* yttrium gallium oxide YGaO<sub>3</sub> [C2/m], (001) surface, 12.0 Å thick film: DFT-PBE ionization energy 6.53 eV
* MgCd4Se3Te2 [R3m], (11-20) surface, 6.6 Å film: DFT-PBEsol ionization energy 5.51 eV
* hafnium tin sulfide HfSn<sub>3</sub>S<sub>8</sub> [P-3m1], two-dimensional crystal, 2 layers thick: HSE06@PBE ionization energy 7.36 eV
* antiferrodistortive SrTiO<sub>3</sub>(100), 5.6 Å thick film: hybrid DFT (HSE06) ionization energy 6.44 eV; vs experimental value: SrTiO3 (cubic perovskite, Pm-3m): ionisation energy 7.5 eV ((001) face, photoelectron spectroscopy)
* aluminum gallium arsenide Al<sub>2</sub>GaAs<sub>3</sub> [I-4m2], (100) surface, 8.0 Å thick film: hybrid DFT (HSE06) ionization energy 5.70 eV
* ordered AlP<sub>0.5</sub>As<sub>0.5</sub>(11-20) [R3m], 3.9 Å thick film: HSEsol ionization energy 6.35 eV
* Ba2YNbO6 [Fm-3m], (110) surface, 8.9 Å film: DFT (r2SCAN) ionization energy 5.50 eV
* ordered Ge<sub>0.8</sub>Si<sub>0.2</sub>(100) [C2/m], H-terminated 17.4 Å slab: DFT-PBE ionization energy 4.47 eV
* ordered Sb<sub>2</sub>Se<sub>0.5</sub>Te<sub>2.5</sub>, neutral Se-on-Te antisite (site 2 of 3) in a sheet, supercell of 20 atoms: HSE06@PBE (remark: doubtful) ionization energy 5.27 eV
* Pb<sub>2</sub>CdS<sub>2</sub>Se(10-10) [P-3m1], 3.6 Å thick film: DFT-PBEsol ionization energy 4.50 eV
* Ga3P3H2 [R3m], sheet, 2 layers: hybrid DFT (HSE06) (remark: doubtful) ionization energy 3.16 eV
* GeSi<sub>4</sub>C(010) [Cm], 3.6 Å thick film: DFT (LDA) ionization energy 5.21 eV
* w-AlN(10-10), 8.1 Å thick film: PBE+D3(BJ) ionization energy 5.62 eV; vs experimental value: AlN (P63mc): ionisation energy 9.5 eV (air-exposed epitaxial film, unchanged after sputter and anneal, synchrotron ARUPS)
* SiP [C2/m], sheet, 3 layers: rev-vdW-DF2 ionization energy 5.51 eV
* hafnium sulfide HfS<sub>2</sub> [P6<sub>3</sub>mc], two-dimensional crystal, 2 layers thick: hybrid DFT (HSE06) ionization energy 6.87 eV
* indium phosphide InP, thin (110)-oriented layer, thickness ≈ 8 Å: DFT-PBEsol ionization energy 5.23 eV
* barium zinc fluoride BaZnF<sub>4</sub> [Cmc2<sub>1</sub>], (010) surface, 21.8 Å thick film: DFT (r2SCAN) ionization energy 7.54 eV
* beta-Li<sub>2</sub>SO<sub>4</sub>(100) [P2<sub>1</sub>/c], 8.1 Å thick film: DFT-PBE ionization energy 7.17 eV
* InSc<sub>2</sub>BN<sub>4</sub>(010) [Cm], 6.9 Å thick film: DFT-PBEsol (remark: doubtful: the cells may differ in a second way, such as a distortion that only some of them made, so their differences needn't come from the stated change) ionization energy 4.05 eV
* CdI2-type MgI2 [P-3m1], sheet, 1 layer: r²SCAN+D3(BJ) ionization energy 6.73 eV
* MgGeAs<sub>2</sub>(010) [Pna2<sub>1</sub>], 4.2 Å thick film: PBEsol+D3 ionization energy 5.42 eV
* calcium fluoride CaF<sub>2</sub>, thin (010)-oriented layer, thickness ≈ 8 Å: DFT (LDA) ionization energy 8.32 eV
* B1 CaO(001), 9.6 Å thick film: HSE06@PBE ionization energy 5.30 eV
* Cd<sub>3</sub>ZnSe<sub>2</sub>Te<sub>2</sub>(11-20) [P3m1], 11.1 Å thick film: DFT-PBE ionization energy 5.39 eV